Computed values

Task: estimate the r2SCAN+rVV10, against HSE06's band edges result for P_S in LaScS3 (Pnma).
Answer: donor CTL below the CB minimum 1.67 eV, energy of the defect's acceptor level (E_VBM = 0) 1.11 eV and distance of the deepest charge transition level from the closer band edge 1.11 eV

Task: estimate the r2SCAN+rVV10 result for NaHf3Pd4Pt (P4/nmm).
Answer: theoretical bandgap energy 0.00 eV

Q: What does r2SCAN+rVV10 give for Tl2CdCl4 (Fd-3m)?
A: The atomic volume is 32.7 Å³/atom.

Task: estimate the HSE06 result for BaLaFeH7 (F-43m).
Answer: theoretical smallest direct band-gap energy Eg,dir 2.27 eV

Q: What does VASP (PBEsol) give for Ga-doped GeSi (10% Si, [Ga] = 10^18.7 cm⁻³) grown at 900 °C?
A: The log₁₀(p/cm⁻³) is 19.00, the log₁₀ of the solute saturation concentration in cm⁻³ is 20.93 and the chemical potential excess over saturation is -1.04 eV.

In experiments on ZrNCl (R-3m), the volume is 17.29 Å³/atom (diffraction).
Q: What does vdW-DF3-opt2 give for alpha-ZrNCl (Pmmn)?
A: The atomic volume is 19.6 Å³/atom.

Q: What does LDA against the same mixture give for Ir2Si (Pnma) (compare: mixture)?
A: The LDA decomposition energy (compound minus competing-phase mixture) is 37 meV atom⁻¹.

Q: What does our DFT code (PBE) give for the NbC contact on −2%-strained GaN with a 10 ML AlN interlayer and In in channel plane 4 (remark: planes in order from the GaN)?
A: The ns is 16.7 10¹²/cm², the average potential barrier height is 2.10 eV, the smallest buckling amplitude among the nitride planes is 0.61 angstrom, the depth of the electron gas is 8.18 angstrom and the subband spacing is 1.15 eV.

Task: estimate the r2SCAN result for a ZnBe2O3(130) slab (Cmc21).
Answer: IP 6.30 eV

In the lab, Na3YCl6 (P21/c) shows a volume of 25.23 Å³/atom (293 K, diffraction).
Task: estimate the r2SCAN+rVV10 result for monoclinic Na3YCl6 (P21/c).
Answer: atomic volume 24.3 Å³/atom

Task: estimate the PBEsol result for SrSm2S2F4 (C2/m).
Answer: density ρ 5.77 g/cm^3

Task: estimate the r2SCAN result for SrCdZnF6 (Cmc21).
Answer: atomic volume 13.5 Å³/atom